| formula | symmetry | system | method | remark | ionization potential [eV] | experiment |
|---|---|---|---|---|---|---|
| TiSnS4 | - | slab model of the (110) surface, approximately 8 Å thick, indexed in the ordered unit cell, with Se on the outermost S sites | hybrid DFT (HSE06) | - | 6.6 | - |
| 3R-tungsten disulfide | R3m | freestanding sheet, 5 monolayers | DFT (LDA) | doubtful | 5.0 | WS2 (R3m): ionisation energy = 5.74 eV (film, 1 layer) |
| copper germanium selenide (010) | Cc | t_film = 17.9 Å | r2SCAN+rVV10 | - | 4.9 | - |
| Ga2NAs (11-20) | R3m | t_film = 5.4 Å | DFT (LDA) | - | 5.1 | - |
| rutile germanium dioxide (100) | P42/mnm | t_film = 6.7 Å | HSE06@PBE | - | 9.8 | - |
| marcasite-type iron diphosphide (010) | - | t_film = 16.9 Å | r2SCAN+rVV10 | doubtful | 5.5 | - |
| 2H-MoTe2 | P63/mmc | sheet, 3 layers | HSE06@PBE | - | 4.9 | MoTe2 (P63/mmc): ionisation energy = 4.9 eV ((0001) face, photoemission) |
| BN | P-6m2 | sheet, 3 layers | HSE06@PBE | - | 6.6 | - |